CsBH4 (F-43m, no. 216) | the Bethe-Salpeter equation (on r2SCAN's bands) | lowest singlet exciton binding energy from the Bethe–Salpeter equation: 1.457 eV | E(first bright exciton) − E(S1): 159 meV | total oscillator strength of the lowest bright exciton: 10.51 per nm³
rubidium manganese antimonide RbMnSb (P4/nmm, no. 129) | r²SCAN | E_f: -0.53 eV/atom
AuSiAs (Pca2_1, no. 29) | r²SCAN | density: 7.19 g cm⁻³ | energy relative to competing phases: 109 meV atom⁻¹ | cohesive energy Ec: 3.67 eV/atom | Fermi-level density of states: 0.03 per eV per atom
intermetallic Tb3Rh4In (P4/mmm, no. 123) | a learned potential, at 300 K with vibrations, on a structure that the potential relaxed and DFT didn't | volume at 300 K from a machine-learned potential including vibrational effects: 18.90 A^3/atom
ordered Na0.25Li0.75SrAs (P6_3mc, no. 186) | r2SCAN+rVV10 | volume per atom: 24.1 A^3/atom
ordered Rb0.5Li0.5GeI3 (R3, no. 146) | HSE06 | computed minimum direct energy gap: 2.76 eV | computed SOC-corrected band gap: 2.64 eV
Na3SbO3 (I-43m) | r²SCAN | density: 3.74 g cm⁻³ | energy relative to competing phases: -51 meV atom⁻¹ | cohesive energy Ec: 3.74 eV/atom
SrGaSbO (P3m1) | r²SCAN | density: 5.18 g cm⁻³ | cohesive energy Ec: 4.13 eV/atom
RaCl2O4 (C2/m, no. 12) | r²SCAN | density: 4.63 g cm⁻³ | energy relative to competing phases: 391 meV atom⁻¹ | cohesive energy Ec: 3.07 eV/atom
NbSbO4 (Cc) | an independent-particle absorption spectrum (r2SCAN, shifted to HSE06's gap) (remark: by direct transitions alone, 0.22 eV above the indirect gap) | photon energy at which the absorption coefficient reaches 1 μm⁻¹: 3.88 eV
platinum germanide PtGe2 (Pnnm, no. 58) | anisotropic Eliashberg theory in r2SCAN | anisotropic Eliashberg Tc (r2SCAN): 0.6 K
LiSrPt (Pnma) | r²SCAN | volume-normalized absorption cross-section of a small spherical particle in water, averaged over λ = 700–1350 nm: 12.3 μm² per μm³ | volume-normalized absorption cross-section of a small spherical particle in water, averaged over λ = 400–700 nm: 22.3 μm² per μm³
Na3NiGe3 (Cmcm) | r2SCAN+rVV10 | charge-current spin polarization Pj (majority spin positive): 0.0 % | root-mean-square Fermi speed ⟨v_F²⟩^(1/2): 5.42 10⁵ m/s | lowest intraband plasma frequency over all polarization directions: 0.74 eV | product of bulk resistivity and electron mean free path: 36.7 10⁻¹⁶ Ω m² | best-axis ρλ product: 13.2 10⁻¹⁶ Ω m² | highest ρλ among the transport axes: 428.5 10⁻¹⁶ Ω m²
Heusler SnPd2Y | r²SCAN | highest zone-centre vibrational wavenumber excluding the longitudinal-optical (LO) shift: 171 cm^-1 | wavenumber of the softest optical phonon: 53 cm^-1 | frequency of Y vibrating in phase with its periodic images: 151 cm^-1
barium beryllium sulfide BaBeS2 (I-4m2, no. 119) | r2SCAN+rVV10 | total magnetic moment per atom: 0.00 Bohr magnetons per atom
strontium cadmium zinc oxide Sr3CdZn5O9 (Cc, no. 9) | r²SCAN | density: 5.33 g cm⁻³ | energy relative to competing phases: 37 meV atom⁻¹ | cohesive energy Ec: 4.20 eV/atom
gold thorium nitride AuTh2N2 (P-3m1, no. 164) | r²SCAN | volume per atom: 20.9 A^3/atom
Y4O5Cl2 (R-3m, no. 166) | r2SCAN+D4 | computed E_gap: 4.69 eV
Na2TiWO6 (P31c) | HSE06 | computed minimum direct energy gap: 5.09 eV | computed SOC-corrected band gap: 4.95 eV | density: 5.02 g cm⁻³ | energy relative to competing phases: 37 meV atom⁻¹
BaTeO3 (R3m, no. 160) | r²SCAN | volume per atom: 18.5 A^3/atom; vs experiment: BaTeO3 (P21/m): volume 18.76 Å³/atom (diffraction)
Rb3TlF6 (Fm-3m) | r2SCAN, of the electrons alone, at long wavelengths | refractive index n: 1.445 | double refraction: 0.000
La2IrAs (Fm-3m) | r2SCAN+rVV10 | E_f: -0.94 eV/atom
hafnium iridium telluride HfIrTe (F-43m, no. 216) | r2SCAN with spin-orbit coupling | r2SCAN average energy separation of spin-split bands at the Fermi level: 167 meV
yttrium tungsten oxide Y2WO6 (P2_12_12_1, no. 19) | r²SCAN (remark: without LO-TO splitting) | highest Γ-point phonon frequency: 843 cm^-1
calcium palladium hydride Ca2PdH4 (I4/mmm, no. 139) | phonons alone in r2SCAN, at 300 K | mean free path of conduction electrons at 300 K with the r2SCAN meta-GGA: 15.5 nm
thallium lutetium gallium sulfide TlLu2GaS4 (R-3m, no. 166) | HSE06 | E_f: -1.53 eV/atom
intermetallic PrAgSn (P6_3mc, no. 186) | r2SCAN, at 300 K with vibrations | r2SCAN volume at 300 K including vibrational effects: 26.20 A^3/atom
lanthanum chloride LaCl (P6_3/mmc, no. 194), wavelength: 633, thickness: 10 | r2SCAN+rVV10 | minimum plasma energy over polarizations: 0.87 eV | middle principal plasma frequency normalised by the highest: 1 | reflectance (633 nm): 67 % | −ε1/ε2 at 633 nm: 1.23 | L* value: 79 | a*: 6
scandium tungsten oxide Sc6WO12 (R-3, no. 148) | r²SCAN | isotope-pure κph at T = 300 K, averaged over directions (BTE, r2SCAN): 6.00 W/mK | four-phonon scattering rate of heat-carrying phonons normalized to their total rate at 300 K (Boltzmann equation, r2SCAN functional): 7 %
Mo3SiP2 (P-62m, no. 189), wavelength: 633, thickness: 10 | r2SCAN, from the optical spectrum | Drude plasma energy ħω_p: 4.52 eV
intermetallic Hg7In4 (P4/mmm, no. 123) | r²SCAN | volume per atom: 26.6 A^3/atom
Bi2I5Cl (Cm) | HSE06 | computed minimum direct energy gap: 3.14 eV